Formula  Space group  System  Method  Remark  Result  expt.
cubic AsIn  #216  (110) in-plane biaxial strain of +3%, no out-of-plane cell relaxation  GFN1-xTB (tight binding)  without LO-TO splitting  ω_max(Γ) 207 cm^-1  unstrained AsIn (zinc blende, F-43m): highest zone-centre phonon = 217.3 cm⁻¹ (300 K, Raman)
Ge3Se4Sn  #6  -  LDA  without LO-TO splitting  ω_max(Γ) 217 cm^-1  -
Al2MgO6Si  #187  external pressure of 3 GPa  rSCAN  -  computed band gap Eg 2.0 eV  -
NiSe  -  2D sheet, biaxially strained in plane by +1%  LDA  -  density of states within about 0.2 eV of the Fermi energy 1.782 states/eV per atom; strain energy Es 1.574 meV per atom; average in-plane stress σ2D (+ tensile, − compressive) 0.334 N/m  -
HfTi3Si8  Imm2  +1.5% shear strain between [001] and [010]  MACE-MPA-0 (machine-learned potential)  -  strain energy Es 1.068 meV per atom; shear stress σs 1.541 GPa  -
La5MnO16Os3  #2  -  r2SCAN  -  largest local spin magnetic moment μ_spin 4.370 Bohr magnetons  -
BaHfO6SnSr  #82  -  SevenNet-l3i5 (machine-learned potential)  without LO-TO splitting  ω_max(Γ) 766 cm^-1  -
DyMn4P2  #136  -  PBE  -  lattice constant a 7.012 Å; length of lattice vector c 3.692 Å  -
CrTiNbN3  P3m1  -  PET-OMat-S (machine-learned potential)  -  stiffness matrix element C44 149.7 GPa; ν_VRH 0.287; polycrystalline longitudinal sound velocity 7.839 km s⁻¹; vt (polycrystal) 4.287 km s⁻¹; θD from elastic constants 665.3 K  -
MgTi4O8  R-3m  -  PBE  doubtful: it includes the strain energy of another functional's geometry  formation enthalpy -2.9 eV per atom  -
Co2PtNiSi4  Pm  -0.5% biaxial strain in the (001) plane  GFN1-xTB (tight binding)  doubtful: it relaxed to a cell whose proportions differ from the given one's by over 8%  V/N 14 Å^3/atom  -
N8PbSi5  #166  -  GFN1-xTB (tight binding)  without LO-TO splitting  ω_max(Γ) 735 cm^-1  -
FeS2SbTe2  #187  -  r2SCAN  -  density of states within about 0.2 eV of the Fermi energy 0.571 states/eV per atom; spin polarization near the Fermi level 6.36 %; largest local spin magnetic moment μ_spin 2.117 Bohr magnetons  -
Ti3NbN4  R-3m  -  PET-OMat-S (machine-learned potential)  -  K0 273 GPa  -
Ge3O8Si  #148  -0.8% strain applied along the [1-100] axis  PBEsol  -  hole conductivity effective mass (directional harmonic mean) 0.887 m₀; strain energy Es 0.715 meV per atom; σ_uniaxial (tensile > 0) -3.643 GPa  -
CdI2-type Se2Sn  -  +0.5% strain applied along the [1-100] axis  GW (G0W0 from PBE)  -  computed band gap Eg 0.7 eV  unstrained Se2Sn (CdI2 type, P-3m1): band gap = 0.97 eV (single crystal, 300 K, indirect, forbidden transitions, optical absorption edge)
InBr3  P21/c  -  rev-vdW-DF2  -  first-shell ⟨d⟩ at the Br site 2.576 Å  -
InAl2P3  Cmc21  -1.5% biaxial strain in the (001) plane  PBE  doubtful: the k-points may have missed a band edge, or a crossing of bands  CBM effective mass 0.34 m₀  -
GaInSe3  #161  -  SevenNet-0 (machine-learned potential)  -  stiffness matrix element C11 47.19 GPa; stiffness matrix element C12 77.95 GPa; stiffness matrix element C13 14.77 GPa; stiffness matrix element C33 32.25 GPa; stiffness matrix element C44 0.22 GPa  -
AsW  #109  -  PBEsol  -  ρ_calc 13.40 g/cm³; average nearest-neighbor distance 2.545 Å; lattice constant a 3.345 Å; length of lattice vector c 11.46 Å; average distance from the W site to its 6 nearest neighbors 2.547 Å  -
AgBiIP  #6  external pressure of 1.5 GPa  LDA  -  computed band gap Eg 0.0 eV  -
InNaY2Zn8  #25  +0.8% strain applied along the [001] axis  CHGNet 0.3.0 (machine-learned potential)  -  V/N 19 Å^3/atom  -
Cl8HfZr  #3  -  r2SCAN+D3(BJ)  -  V/N 27 Å^3/atom  -
GeN8Si5  #6  (001) in-plane biaxial strain of +1.5%, no out-of-plane cell relaxation  LDA  -  computed band gap Eg 3.5 eV  -